Calculated properties

LuS (lutetium monosulfide) (P63/mmc, No. 194) was studied in DFT (PBEsol), where its V/N equals 19 A^3/atom. In the lab, LuS (Fm-3m) shows a volume of 18.85 Å³/atom (diffraction).
BNbO4 (I41/amd) was studied in DFT (PBE), where its V/N equals 9 A^3/atom. Experimentally, BNbO4 (I41/amd) has a volume of 8.81 Å³/atom (diffraction).
Within DFT (PBEsol), zinc-blende InP (F-43m) is found to have a V/N of 25 A^3/atom. Experiment gives it a volume of 25.27 Å³/atom (diffraction).
Ti4Ni4SnGeSi2 (Pm, No. 6) was studied in DFT (PBE), where its V/N equals 14 A^3/atom.
Si2GeC (P-4m2, No. 115) was studied in revPBE, where its V/N equals 16 A^3/atom.
Si5GeN8 (R-3m, No. 166) was studied in MACE-MPA-0 (machine-learned potential), where its V/N equals 9 A^3/atom.
AgTaO3 (silver tantalate) (R-3c, No. 167) was studied in MACE-MPA-0 (machine-learned potential), where its V/N equals 13 A^3/atom. Measurements on AgTaO3 (R3c) find a volume of 12.10 Å³/atom (diffraction).
Ba2MgInGe2 (Pmm2, No. 25) was studied in PET-MAD-S 1.6 (machine-learned potential), where its V/N equals 31 A^3/atom.
SrPdPtAs2 (P4/nmm, No. 129) was studied in DFT (PBEsol), where its V/N equals 20 A^3/atom.
Fe2P-type Pt2Ge was studied in DFT-LDA, where its V/N equals 15 A^3/atom.
Within DFT (PBE), TiAl3-type TaGa3 is found to have a V/N of 16 A^3/atom. Experimentally, it has a volume of 16.05 Å³/atom (diffraction).
Within PET-MAD-S 1.6 (machine-learned potential), In5GaAsP2Sb3 (Pm, No. 6) is found to have a V/N of 30 A^3/atom.
Within PET-MAD-S 1.6 (machine-learned potential), SnGeSi2C4 (Pm, No. 6) is found to have a V/N of 12 A^3/atom.
Within DFT (PBE), ScZn2 (I41/amd, No. 141) is found to have a V/N of 17 A^3/atom.
Within PET-MAD-S 1.6 (machine-learned potential), rock-salt indium mononitride is found to have a V/N of 13 A^3/atom. When InN (P63mc) is measured, the volume is 15.39 Å³/atom (diffraction).
HfTiO4 (hafnium titanate) (I-4m2, No. 119) was studied in MACE-MPA-0 (machine-learned potential), where its V/N equals 13 A^3/atom.
Within PET-OMat-S (machine-learned potential), Fe2PtNi (Pmmm, No. 47) is found to have a V/N of 13 A^3/atom.
Within DFT (PBEsol), FeSi-type osmium monosilicide is found to have a V/N of 13 A^3/atom. Experiment gives it a volume of 13.22 Å³/atom (diffraction).
HfTi2SnO8 (Imm2, No. 44) was studied in RPBE, where its V/N equals 12 A^3/atom.
Within EAM (force field), hcp Ag (P63/mmc) is found to have a V/N of 17 A^3/atom. Experimentally, it has a volume of 17.81 Å³/atom (diffraction).
SnSiO4 (Cmmm, No. 65) was studied in DFT (PBE), where its V/N equals 10 A^3/atom.
AlInGa2Sb4 (P-42m) was studied in PET-OMAD-S (machine-learned potential), where its V/N equals 30 A^3/atom.
SiGe3 (Cm) was studied in GFN1-xTB (tight binding), where its V/N equals 25 A^3/atom.
Within PBE+D3(BJ), PtSeTe (P3m1, No. 156) is found to have a V/N of 22 A^3/atom.
InAuSb2 (P3m1) was studied in DFT (PBEsol), where its V/N equals 31 A^3/atom.
Within rev-vdW-DF2, MnBi2S4 (R-3m) is found to have a V/N of 23 A^3/atom.
zinc-blende SiSn was studied in DFT (PBE), where its V/N equals 28 A^3/atom.
K2AgBi (Cmcm, No. 63) was studied in PBE+D3(BJ), where its V/N equals 34 A^3/atom. As measured, K2AgBi (C2221) has a volume of 35.01 Å³/atom (diffraction).
Within DFT (PBEsol), HfNiSi2 (Pmn21) is found to have a V/N of 14 A^3/atom.
Within DFT (PBE), V (Im-3m) is found to have a V/N of 13 A^3/atom. As measured, it has a volume of 13.83 Å³/atom (298 K, diffraction).
B6N3AsP2 (P31m, No. 157) was studied in GFN1-xTB (tight binding), where its V/N equals 9 A^3/atom.
Within SevenNet-0 (machine-learned potential), PdNiSi (Amm2, No. 38) (remark: doubtful: it relaxed to a cell whose proportions differ from the given one's by over 8%) is found to have a V/N of 13 A^3/atom.